Computed values

Calculations on a neutral tin-site vacancy (V_Sn) in ordered Sn0.5Ge0.5O2 [Cmmm, no. 65] (24-atom cell) with GGA-PBEsol yield a mean outward shift of the defect site's first shell of neighbours of 0.047 Å and a largest shift of a host atom of 0.156 Å.
With GGA-PBE, we obtain for Ag [Fm-3m, no. 225] a bulk modulus of 94 GPa. In the lab, it shows a bulk modulus of 103.8 GPa (300 K, adiabatic).
With GGA-PBEsol, we obtain for the (010) surface of WMo [Cmme] (8.9 Å film) a surface energy of 3.31 J/m2.
Calculations on ordered In0.5Al0.5P(010) surface [Pmc2_1, no. 26] (20.8 Å film) with HSE06@PBE (remark: doubtful: the step to a band edge, which was taken from another method's bands, may not hold here) yield an electron affinity of 3.64 eV.
Calculations on nitrogen at the oxygen position (N_O) in K2TaSbO6 [Fm-3m, no. 225] (1 in 24) with LDA (remark: doubtful: it includes the strain energy of another functional's geometry) yield a substitution energy of 4.94 eV.
With GGA-PBEsol, we obtain for La4CrWO12 [Amm2] a density of 5.689 g/cm³, a mean distance to the nearest neighbour of 2.019 Å, a lattice constant a of 6.010 Å, a lattice constant b of 6.013 Å, a lattice constant c of 15.89 Å and a mean distance from Cr to its 4 nearest neighbours of 1.648 Å.
Calculations on a neutral chromium-on-magnesium antisite defect (Cr_Mg) in spinel MgCr2O4 (28-atom cell, from the pure elements) with r²SCAN (remark: not the ground state) yield a defect formation energy of 3.43 eV.
Calculations on Cu3Au-type Pd3Sn(111) surface (13.8 Å film) with r²SCAN yield a surface energy of 1.29 J/m2.
With r²SCAN, we obtain for rocksalt YSb(110) surface [Fm-3m, no. 225] (6.5 Å film) (remark: doubtful: it includes the strain energy of another functional's geometry) a surface energy of 1.20 J/m2.
Calculations on an ultrathin sheet of ordered BiSbSe0.5S0.5Te2 with LDA (remark: doubtful: it includes the strain energy of another functional's geometry) yield an energy of formation of -0.17 eV/atom.
With GGA-PBE, we obtain for zincblende BP(110) surface [F-43m, no. 216] (20.9 Å film) a surface energy of 1.98 J/m2.
Calculations on WZ InP(10-10) surface (14.6 Å film) with HSE06@PBE yield a calculated band gap of 1.43 eV. In the lab, InP (P63mc) shows a band gap of 1.42 eV (nanostructure, 300 K, photoluminescence).
With GGA-PBE, we obtain for ZnSiO3 [Imm2] a lattice constant a of 2.775 Å, a lattice constant b of 11.02 Å and a lattice constant c of 5.923 Å.
With GGA-PBEsol, we obtain for silicon at the aluminum position (Si_Al) (site 3 of 3) in ordered Ga0.5Al0.5N [P3m1, no. 156] (16.7% Si) a calculated gap between filled and empty levels of 0.000 eV.
With GGA-PBE, we obtain for a neutral iron-on-cobalt antisite defect (Fe_Co) in FeCoSi4 [R-3m, no. 166] (24-atom cell, from the pure elements) a defect formation energy of 0.67 eV.
Calculations on the (110) surface of Zn2GeO4 [I-42d] (12.6 Å film) with GGA-PBEsol yield an ionization energy of 7.52 eV.
Calculations on a neutral silicon-site vacancy (V_Si) (next to 4 Si) in ordered Ge0.25Si0.75 [R3m, no. 160] (28-atom cell, Ge-rich) with GGA-PBEsol yield a defect formation energy of 2.86 eV.
With PET-OMat-S (machine-learned potential), we obtain for Ge7C [P-43m, no. 215] an energy of formation of 0.29 eV/atom.
With LDA, we obtain for titanium at the tantalum position (Ti_Ta) in MoSi2-type TaNi2 (20% Ti) a density of states within about 0.4 eV of the Fermi level of 0.488 states/eV per atom.
With PET-MAD-S 1.6 (machine-learned potential), we obtain for ordered Hf0.25Ti0.75 [Pmmm, no. 47] an energy of formation of 0.10 eV/atom.
Calculations on antimony at the tellurium position (Sb_Te) (next to 3 Nb) in NbWSe2Te2 [P3m1, no. 156] (1 in 8) with PBE+D3(BJ) yield a lattice constant a of 3.409 Å, a lattice constant c of 13.30 Å, a mean distance from the doped site to its 3 nearest neighbours of 2.928 Å and a change in volume per atom of -0.759 %.
Calculations on MgO [Fm-3m] with HSE yield a calculated band gap of 6.15 eV. In the lab, it shows a band gap of 7.8 eV (magnesia).
With r²SCAN, we obtain for Co3B(010) surface [Pnma, no. 62] (9.8 Å film) a density of states within about 0.2 eV of the Fermi level of 0.709 states/eV per atom, a spin polarisation near the Fermi level of -63.08 % and a largest spin moment on one atom of 1.647 μB.
Calculations on InFe3O6 [R3, no. 146] with PBE+U yield a largest spin moment on one atom of 4.169 μB.
Calculations on the neutral silicon self-interstitial (Si_i) in YScSi2O7 [C2, no. 5] (33-atom cell) with mBJ (remark: doubtful) yield a calculated widest gap near the Fermi level of 2.537 eV.
Calculations on alpha-MoGe2(001) surface (8.5 Å film) with rev-vdW-DF2 (remark: doubtful: it includes the strain energy of another functional's geometry) yield a surface energy of 2.40 J/m2.
Calculations on zircon-type BiVO4(110) surface (10.5 Å film) with BLYP yield a calculated band gap of 2.54 eV.
With GGA-PBE, we obtain for neutral hydrogen at an interstitial site (H_i) in ordered Si1.5Ge1.5N4 [R3, no. 146] (28-atom cell, from the pure elements) (remark: doubtful: it includes the strain energy of another functional's geometry) a defect formation energy of 2.69 eV.
With HSE, we obtain for ordered In0.5Ga0.5Sb(11-20) surface [P3m1, no. 156] (6.7 Å film) an ionization energy of 5.27 eV.
With rev-vdW-DF2, we obtain for the (100) surface of Ag2HgSiTe4 [I-42m] (9.4 Å film) (remark: doubtful: it includes the strain energy of another functional's geometry) a surface energy of 0.48 J/m2.
With GGA-PBE, we obtain for tetragonal AgO(001) surface (6.9 Å film) (remark: doubtful: it includes the strain energy of another functional's geometry) a surface energy of 0.62 J/m2.
With GGA-PBEsol, we obtain for double perovskite LiBa2ReO6(110) surface (11.4 Å film) a surface energy of 0.64 J/m2.